Simulation summary

Sc2BiSbTe6 (Cm), sheet, 1 layer by r2SCAN+rVV10 (remark: doubtful) => CBM depth below vacuum 4.4 eV
Ga5AlTe6 (Cm) by r2SCAN+D3(BJ) => mean nearest-neighbour (NN) distance of gallium for a coordination number of 4 2.610 Å, mean nearest-neighbour (NN) distance of aluminum for a coordination number of 4 2.604 Å
Zn2LaAs2, slab model of the (10-11) surface, thickness t ≈ 10 Å (ordered-cell indices), Li substitution at the outermost Zn sites by HSE06 => workfunction 2.6 eV
TaPd3 (Pmmn) by PET-OMat-S (machine-learned potential) => volume 16 Å^3/atom; vs experiment: TaPd3 (I4/mmm): volume 15.01 Å³/atom (diffraction)
HfNbS2Te2 (Cm) by rVV10 (remark: doubtful: the average over energy may be far from the value at the Fermi level itself, and can even change the other way) => DOS near EF (about ±0.4 eV) 0.509 states/eV per atom
LaBr2, Se incorporated on the Br sublattice (Se_{Br}) in a sheet, site fraction 1/24 by r2SCAN (remark: doubtful: the cells may differ in a second way, such as a distortion that only some of them made, so their differences needn't come from the stated change) => workfunction 4.0 eV
TiRu2NiAl2 (P4mm) by r2SCAN => lattice parameter a 3.025 Å, lattice parameter c 8.719 Å, volumetric mass density 7.546 g/cc, mean distance to the closest neighbouring atom 2.563 Å, mean nearest-neighbour (NN) distance of aluminum for a coordination number of 14 2.757 Å
Cu4NiCo (Cm), (010)-oriented surface, slab thickness = 3.7 Å by HSE06 (remark: doubtful) => workfunction 4.2 eV
InZr2N MAX phase by HSE06 => DOS near EF (about ±0.4 eV) 0.321 states/eV per atom
TaHfGe (I4/mmm) by MACE-MPA-0 (machine-learned potential) => VRH shear modulus G 60.15 GPa, Hill-averaged Young's modulus 160.6 GPa, elastic stiffness constant C11 197.3 GPa, elastic stiffness constant C12 175.3 GPa, elastic stiffness constant C13 107.1 GPa, elastic stiffness constant C33 289.4 GPa
ordered In0.75Ga0.25Te0.25Se0.75 (Pm) by LDA (remark: doubtful: the gap is so narrow that the bands may be inverted) => CBM effective mass 0.06 m_e
Rh6VTi5 (Immm) by BEEF-vdW (remark: doubtful: it includes the strain energy of another functional's geometry) => formation energy from the elements -0.7 eV per atom